First-principles data

Calculations on B2 TaRu (space group Pm-3m, No. 221) (at 1.5 GPa) with r²SCAN yield a volume of 15.7 Å3/atom. As measured, TaRu (Pm-3m) at ambient pressure has a volume of 16.19 Å³/atom (diffraction).